{"formula": "CsK2ScF6", "sg": "P2_1/c, No. 14", "xc": "r²SCAN", "ΔE(VB1–VB2) [eV]": 0.00}
{"formula": "MgHSe", "sg": "C2/m, No. 12", "xc": "r²SCAN+rVV10", "m_e*[010] [m₀]": 0.25, "electron effective mass along [100] [m₀]": 0.25, "m_e* (⊥ ab) [m₀]": 1.0}
{"formula": "KNbO3", "sg": "Amm2", "xc": "r²SCAN", "theoretical density [g cm⁻³]": 4.59, "lab value": "density = 4.64 g/cm³ (298 K)"}
{"formula": "MgV6O5F19", "sg": "P1, No. 1", "xc": "r²SCAN+U+rVV10", "zz component of the Mg electric-field-gradient tensor in its principal axis system [×10²¹ V/m²]": -1.24, "η_Q(Mg)": 0.64, "magnitude of e²qQ/h at the Mg site [MHz]": 5.99, "frequency of the uppermost Mg NQR line [MHz]": 1.68}
{"formula": "Ti6N5", "sg": "C2/m, No. 12", "xc": "r²SCAN", "unscreened plasma energy of the conduction electrons [eV]": 3.40, "minimum unscreened plasma energy over polarizations [eV]": 3.18, "energy of the lowest-lying plasmon [eV]": 12.46, "−ε_1/ε_2 at 633 nm": 0.74, "total solar absorptance of an opaque surface [%]": 33, "visible transmittance T_vis at a film thickness of 10 nm [%]": 25}
{"formula": "lithium nitrate", "sg": "R-3c, No. 167", "xc": "r²SCAN shifted to the HSE06 gap", "n_⊥c (λ = 589 nm)": 1.82, "c-axis refractive index at 589 nm": 1.43, "lab value": "refractive index = 1.729 (powder, at 589 nm, in the basal plane, grain immersion in white light), refractive index = 1.435 (at 589 nm, along c)"}
{"formula": "Nb4V2Zn3C3", "sg": "C2/c, No. 15", "xc": "r²SCAN", "zz component of the V electric-field-gradient tensor in its principal axis system [×10²¹ V/m²]": 0.85, "η_Q(V)": 0.17, "magnitude of e²qQ/h at the V site [MHz]": 1.06, "frequency of the uppermost V NQR line [MHz]": 0.227}
{"formula": "KYCuS3", "sg": "P2_1/m, No. 11", "xc": "r²SCAN+rVV10", "closest Cu–S contact distance [Å]": 2.27, "closest Y–S contact distance [Å]": 2.71, "closest K–S contact distance [Å]": 3.16}